BrCsHRb (space group R3m) by PET-MAD-S 1.6 (machine-learned potential) => volume 37.2 Å³/atom
Cd4BeTe5 (space group R3m) by r2SCANh+SOC => volume 32.5 Å³/atom
C2Nb2Ta (space group P4/mbm) by DFT (PBEsol) => volume 11.9 Å³/atom
Al3In3P2Sb4 (space group P3m1) by DFT (PBEsol) => volume 28.7 Å³/atom
C5Mo2Si3 (space group R3m) by SOGGA => volume 11.1 Å³/atom
SnHg2ZnS4 (space group I-42m) by r2SCAN+rVV10+SOC => volume 25.2 Å³/atom
Li2O4Rb2Th (space group C2/m) by hybrid DFT (HSE06) => volume 16.2 Å³/atom
CuInSSe (space group I212121) by r2SCAN+D4 => volume 22.6 Å³/atom
barium metaniobate (space group C2/m) by SOGGA => volume 15.3 Å³/atom; vs lab value: BaNb2O6 (P21/c): volume 13.86 Å³/atom (diffraction)
Li2Rb2SeTe (space group Imma), uniaxial strain ∥ [001]: -1% by DFT (r2SCAN) => volume 29.6 Å³/atom
SiC (space group Imm2), -1.6% biaxial strain in the (100) plane by DFT (PBEsol) => volume 10.5 Å³/atom; vs lab value: unstrained SiC (27-layer polytype, R3m): volume 10.34 Å³/atom (diffraction)
Ti4Si3Pd (space group P4/mmm) by PET-MAD-S 1.6 (machine-learned potential) => volume 14.5 Å³/atom
silver monofluoride (space group P63/mmc), (0001)-plane biaxial strain: -1.2% by hybrid DFT (HSE06) (remark: doubtful: it relaxed to a cell whose proportions differ from the given one's by over 8%) => volume 15.0 Å³/atom; vs lab value: unstrained AgF (Fm-3m): volume 14.89 Å³/atom (diffraction)
beta-germanium(IV) nitride, at 10 GPa by r2SCANh => volume 11.7 Å³/atom
CsLaO8Te2 (space group P-3m1) by MACE-MPA-0 (machine-learned potential) => volume 24.4 Å³/atom
diamond cubic tin, (001)-plane biaxial strain: -2.4% by hybrid DFT (HSE06) => volume 34.2 Å³/atom; vs lab value: unstrained Sn (Fd-3m): volume 34.19 Å³/atom (diffraction)
1T-HfS2 (space group P-3m1), +1.2% uniaxial strain along [1-100] by r2SCAN+rVV10 => volume 22.4 Å³/atom
At4Se3TeY4 (space group Cm) by SCAN+rVV10 => volume 35.8 Å³/atom
F4FeLi (space group Cmmm), uniaxial strain ∥ [100]: -0.8% by DFT (r2SCAN) => volume 10.7 Å³/atom
Ba2AgO2Br (space group R-3m) by DFT (PBEsol) => volume 26.2 Å³/atom
BCu4Ni2Ti2 (space group I4/mmm) by SevenNet-l3i5 (machine-learned potential) => volume 12.1 Å³/atom
Cd2SeTe (space group R3m), uniaxial strain ∥ [0001]: -1% by DFT (r2SCAN) => volume 31.9 Å³/atom
Rh2Ni4AlGe5 (space group I4/mmm) by DFT (PBEsol) => volume 12.8 Å³/atom
Se2Te2VW (space group P-6m2) by DFT-LDA (remark: doubtful) => volume 21.2 Å³/atom